DFT results

At the DFT (PBE) level, Sn2HgMn2 [Cmce] shows an enthalpy of formation of 0.15 eV atom⁻¹. At the PET-OMat-S (machine-learned potential) level, Cd2PCl [R3m] shows an enthalpy of formation of -0.45 eV atom⁻¹. At the PBEsol+D3(BJ) level, Ga3NPAs [Imm2] (remark: doubtful: it includes the strain energy of another functional's geometry) shows an enthalpy of formation of -0.26 eV atom⁻¹. According to DFT (PBEsol), Ni3PtGeSi3 [Pm] has an enthalpy of formation of -0.56 eV atom⁻¹. According to PET-OMat-S (machine-learned potential), ordered SnZnS1.5Se0.5 [P3m1] has an enthalpy of formation of -0.49 eV atom⁻¹. At the AM05 level, MoTaN2 [P-3m1] shows an enthalpy of formation of -1.00 eV atom⁻¹. At the r2SCAN meta-GGA level, Hf2TiKO6 [Fm-3m] (remark: doubtful: it includes the strain energy of another functional's geometry) shows an enthalpy of formation of -2.82 eV atom⁻¹. Measurements on CuAu (phase not stated) find a formation enthalpy of -4.46 kcal/mol, or -0.0967 eV/atom (298.15 K). According to vdW-DF, CuAu [P63/mmc] (remark: doubtful: it includes the strain energy of another functional's geometry) has an enthalpy of formation of 0.33 eV atom⁻¹. Experiment gives SiC (F-43m) a formation enthalpy of -66.9 kJ/mol (cubic, 298 K). According to SevenNet-l3i5 (machine-learned potential), 3C-carborundum has an enthalpy of formation of -0.27 eV atom⁻¹. At the DFT (PBEsol) level, In6PAs5 [Pm] shows an enthalpy of formation of -0.20 eV atom⁻¹. According to DFT (PBE), YGa3In2N6 [P3m1] (remark: doubtful: it includes the strain energy of another functional's geometry) has an enthalpy of formation of -0.30 eV atom⁻¹. Experiment gives HfO2 (monoclinic, P21/c) a formation enthalpy of -1144.7 kJ/mol (298 K). According to r2SCAN meta-GGA, anatase hafnium dioxide (remark: doubtful: it includes the strain energy of another functional's geometry) has an enthalpy of formation of -3.90 eV atom⁻¹. At the rev-vdW-DF2 level, Sc2Ge2Te5 [P-3m1] shows an enthalpy of formation of -0.70 eV atom⁻¹. Experiment gives PbSe (Fm-3m) a formation enthalpy of -103 kJ/mol (cubic). According to DFT-LDA, rock-salt PbSe [Fm-3m] (started as R3m) has an enthalpy of formation of -0.59 eV atom⁻¹. At the DFT-LDA level, GeSi3O8 [Immm] (remark: doubtful: it includes the strain energy of another functional's geometry) shows an enthalpy of formation of -2.86 eV atom⁻¹. As measured, KNbO3 (orthorhombic perovskite, Amm2) has a formation enthalpy of -2.769 eV/atom (powder, 298 K, oxide melt solution calorimetry with thermochemical cycle). At the DFT-LDA level, rhombohedral potassium niobium oxide shows an enthalpy of formation of -2.90 eV atom⁻¹. According to LAK, Hf5TaC4Si2 [P-3m1] (remark: doubtful: it includes the strain energy of another functional's geometry) has an enthalpy of formation of -0.82 eV atom⁻¹. At the DFT-LDA level, ZnGeSi2O7 [C2] (remark: doubtful: it includes the strain energy of another functional's geometry) shows an enthalpy of formation of -2.56 eV atom⁻¹. According to MACE-MPA-0 (machine-learned potential), Hf2CSe2 [I4/mmm] (remark: doubtful: it includes the strain energy of another functional's geometry) has an enthalpy of formation of -0.79 eV atom⁻¹. At the PET-MAD-S 1.6 (machine-learned potential) level, ordered Hf0.75Zr0.25C [P4/mmm] shows an enthalpy of formation of -1.10 eV atom⁻¹. According to r2SCAN meta-GGA, Ni6PtFe [P4/mmm] (remark: doubtful: it includes the strain energy of another functional's geometry) has an enthalpy of formation of -0.09 eV atom⁻¹. According to revTPSS, CdSnO3 [Pnma] (remark: doubtful: it includes the strain energy of another functional's geometry) has an enthalpy of formation of -1.52 eV atom⁻¹. At the WC level, ScYLa2O6 [P3m1] (remark: doubtful: it includes the strain energy of another functional's geometry) shows an enthalpy of formation of -3.42 eV atom⁻¹. According to PW91, NbMnC2 [Amm2] (remark: doubtful: it includes the strain energy of another functional's geometry) has an enthalpy of formation of 0.41 eV atom⁻¹.